intermetallic Ru₂Ni₂Co (Immm, #71)
functional: PET-OMat-S (machine-learned potential)
volume: 12 Å³/atom

Zr₃N₂ (zirconium nitride) (R3̄m, #166), -2.4% uniaxial strain along [1-100]
functional: PBEsol
volume: 14 Å³/atom

Ba₃Zr₂PbO₉ (barium zirconium lead oxide) (P3̄m1, #164), -0.75% biaxial strain in the (0001) plane
functional: PBEsol
volume: 15 Å³/atom

hexagonal ZnS
functional: LDA
volume: 19 Å³/atom
measured: volume 19.81 Å³/atom (diffraction)

Nb2TaC3 (Immm)
functional: HSE06
volume: 11 Å³/atom

LaAlSi₂ (lanthanum aluminum silicide) (P3̄m1, #164)
functional: PBEsol
volume: 21 Å³/atom
measured: volume 21.80 Å³/atom (diffraction)

AlGa₃N₃P (Cm, #8)
functional: r2SCAN+D3(BJ)-ATM
volume: 13 Å³/atom

intermetallic ZnInGa₃ (Cm, #8)
functional: PET-OMAD-S (machine-learned potential)
volume: 19 Å³/atom

intermetallic HfCrAg (P4/nmm, #129)
functional: r2SCAN
volume: 17 Å³/atom

intermetallic Rb₂KAu₃Bi₂ (R3̄m, #166)
functional: HSE06
volume: 35 Å³/atom

Sc5In3N8 (R-3m)
functional: PBEsol
volume: 12 Å³/atom

BN (F4̄3m, #216), +2% uniaxial strain along [001]
functional: r2SCAN
volume: 6 Å³/atom
measured: unstrained BN (F-43m): volume 5.91 Å³/atom (diffraction)

NiBi2 (C2/m), at 1.5 GPa
functional: r2SCAN
volume: 23 Å³/atom

Cu₆SiO₈ (F4̄3m, #216)
functional: r2SCAN
volume: 14 Å³/atom

intermetallic SrIr₅ (P6/mmm, #191)
functional: PBEsol
volume: 18 Å³/atom

Heusler MnCo₂Sn
functional: PET-OMat-S (machine-learned potential)
volume: 13 Å³/atom
measured: volume 13.57 Å³/atom (diffraction)